Zr6FeBi2 (P-62m): theory against experiment

Lattice constant c. Measurements give 3.696 Å (polycrystal, powder XRD) and 3.717 Å (hexagonal Zr6CoAl2-type, 300 K, powder XRD). Calculations give 3.653 Å with r²SCAN.

Lattice constant a. Measurements give 7.863 Å (hexagonal Zr6CoAl2-type, 300 K, powder XRD) and 7.857 Å (polycrystal, powder XRD). Calculations give 7.923 Å with r²SCAN.